tetragonal zircon VBiO4 in I41/amd, tetragonal / HSE06 / average volume per atom 14.3 Å3/atom [lab value: volume 14.63 Å³/atom (diffraction)]
FeLa2Ba in R-3m, rhombohedral / r2SCAN / average volume per atom 36.9 Å3/atom
NbTaAsN in Cm, monoclinic / r2SCAN / average volume per atom 14.0 Å3/atom
Pb2WMoHf4 in P4/mmm, tetragonal, (100)-plane biaxial strain: +3% / MACE-MPA-0 (machine-learned potential) / average volume per atom 21.4 Å3/atom
Cu2CdGeSe2Te2 in Fmm2, -2.4% uniaxial strain along [100] / r2SCAN / average volume per atom 25.6 Å3/atom
IrSi2 in Fm-3m, cubic / PBEsol / average volume per atom 15.3 Å3/atom
GaInTeS in Pm, monoclinic, ordered Pm structure with 0% unlike-atom pairs / HSE06+D3 / average volume per atom 29.1 Å3/atom
Ga3AuSc3Ge2 in P-62m, hexagonal / PBEsol / average volume per atom 17.7 Å3/atom
Sr4Sb2Se in I4/mmm, tetragonal / SCAN / average volume per atom 39.0 Å3/atom
Ni2B in I4/mcm, tetragonal, uniaxial [001] strain of -0.5% / AM05 / average volume per atom 8.5 Å3/atom [lab value: unstrained Ni2B (I4/mcm): volume 8.82 Å³/atom (diffraction)]
NaN3 in C2/m, monoclinic / LDA / average volume per atom 12.7 Å3/atom
PtSn2S6 in P-3m1, trigonal / vdW-DF3-opt1 / average volume per atom 21.0 Å3/atom
ZnAg2Au3 in Cmmm, orthorhombic / PBEsol / average volume per atom 16.3 Å3/atom
Nb3MoAs6 in Cm, at 6 GPa / PBEsol / average volume per atom 17.2 Å3/atom
KCNS in Pbcm / LDA / average volume per atom 18.6 Å3/atom [lab value: volume 20.93 Å³/atom (diffraction)]
naphthalene (C10H8), at a pressure of 1 GPa / HSE06+D3(BJ) / average volume per atom 8.5 Å3/atom [lab value: C10H8 (P21/c) at ambient pressure: volume 9.51 Å³/atom (293 K, diffraction)]